First-principles data

CsRbThBaS4 in P2/m, on the lattice of CsRbThPbS4 by PBEsol (remark: without LO-TO splitting) → highest zone-center phonon frequency 290 cm-1
β-WSi2 by LDA (remark: without LO-TO splitting) → highest zone-center phonon frequency 426 cm-1; vs lab value: WSi2 (I4/mmm): highest zone-centre phonon = 450 cm⁻¹ (film, Raman scattering)